Calculated properties

[GGA-PBE] hexagonal Zr₂MoWN₄ [No. 187], superlattice, 1/1 stacking: V/N = 12.9 A^3/atom
[PBE+D3(BJ)] InGaSeTe, nanosheet, parallel-stacked bilayer, Se on top of Te: interlayer binding energy of the bilayer = 0.192 J/m²
[HSE03] SnSiCS, nanosheet, 180°-twisted bilayer, Sn-on-Sn stacking (remark: doubtful: the gap is so narrow that the bands may be crossed or inverted): calculated E_gap = 0.05 eV
[rev-vdW-DF2] GeSb₂Te₄, nanosheet (remark: doubtful): ionization energy = 4.74 eV
[r²SCAN] orthorhombic NaLiBi₂Te₄ [No. 51], superlattice, 2/2 stacking (remark: doubtful: differences from other cells or methods may come from unequal k-meshes, smearings or other settings): ΔEf = -0.57 eV atom⁻¹
[GGA-PBE] orthorhombic BaPbAsI [No. 25]: V/N = 51.5 A^3/atom
[HSE] MoSeTe, nanosheet, bilayer, one layer rotated by 180°, Te directly above Se (remark: doubtful): electron affinity (EA) = 4.62 eV
[PBE+D3(BJ)] Bi2Te3, sheet, two layers, turned 180°, Te over Te: ionization energy = 5.11 eV
[PBE+D3(BJ)] InGaS2, sheet, two layers, turned 180°, S over Ga (remark: doubtful): electron affinity (EA) = 4.29 eV
[GGA-PBEsol] tetragonal TiHfCN [No. 123]: calculated E_gap = 0.00 eV
[HSE06@PBE] GaS, sheet, two layers, turned 180°, S over a hollow: ionization energy = 6.42 eV
[SCAN] hexagonal close-packed Zr: density of electronic states g(E) within roughly 0.4 eV on either side of the Fermi level = 0.957 states/eV per atom
[GGA-PBE] orthorhombic W₂VCrN₄ [No. 25], superlattice, 2/2 stacking: V/N = 9.4 A^3/atom
[GGA-PBEsol] orthorhombic ordered Zr₀.₅Ti₀.₅Ge [No. 51]: calculated E_gap = 0.00 eV
[PET-OMAD-S (machine-learned potential)] hexagonal V₂CAs [No. 194]: ΔEf = -0.63 eV atom⁻¹
[r²SCAN+SOC] orthorhombic Au₂Cu₂In₃Sn [No. 25] (remark: doubtful: it includes the strain energy of another functional's geometry): ΔEf = -0.08 eV atom⁻¹
[GGA-PBEsol] orthorhombic TlPbI₃ [No. 63]: conduction-band effective mass = 0.32 m_0
[r²SCAN] rutile HfO₂: V/N = 12.4 A^3/atom; vs observed: HfO2 (P21/c): volume 11.53 Å³/atom (diffraction)
[rVV10] orthorhombic TiGaAl₂Sb₂As₂ [No. 25], superlattice, 4/4 stacking: highest spin moment of any atom = 0.807 μ_B
[GGA-PBEsol] WS₂, nanosheet (remark: doubtful: it includes the strain energy of another functional's geometry): ΔEf = -0.91 eV atom⁻¹
[r²SCAN] In2GaAlSb2As2 [Pmm2], 2 + 2 superlattice: ΔEf = -0.31 eV atom⁻¹
[PET-OMAD-S (machine-learned potential)] CaLaBi [Cmm2], 2 + 2 superlattice: V/N = 32.9 A^3/atom
[WC] cubic perovskite MgAgF₃ (remark: doubtful): hole conductivity effective mass (directional harmonic mean) = 2.929 m_0
[GGA-PBEsol] VS₂, nanosheet: net magnetic moment μ = 0.07 μ_B/atom
[PBE+D3(BJ)] ordered In₀.₅Ga₀.₅Te, nanosheet, 180°-twisted bilayer, Te-on-Te stacking (remark: doubtful): ionization energy = 5.07 eV
[MS2] BiSbSe₃, nanosheet, bilayer, one layer rotated by 180°, Se over deeper-lying Se: calculated E_gap = 0.57 eV
[GGA-PBEsol] rhombohedral Zn₂AlInP₂S₂ [No. 160], superlattice, 2/2 stacking: conduction-band effective mass = 0.15 m_0
[PET-OMAD-S (machine-learned potential)] trigonal HfMoCN [No. 164], superlattice, 2/2 stacking: bulk modulus = 275 GPa
[MACE-MPA-0 (machine-learned potential)] Bi2AlRuO6 [R3], 1 + 1 superlattice: θD^el = 311.1 K
[LDA] NbSSe, nanosheet, bilayer, one layer rotated by 180°, Se directly above S (remark: doubtful): workfunction = 6.06 eV
[rev-vdW-DF2] trigonal ZrSnS₂Se₂ [No. 156]: calculated E_gap = 0.47 eV
[GGA-PBE] SrFeO2 [P4/mmm]: density of electronic states g(E) within roughly 0.4 eV on either side of the Fermi level = 0.472 states/eV per atom, DOS spin polarization near EF = -60.50 %, highest spin moment of any atom = 2.664 μ_B; vs observed: ordered moment 3.6 μB (for Fe, at 10 K, by neutron diffraction, on a powder)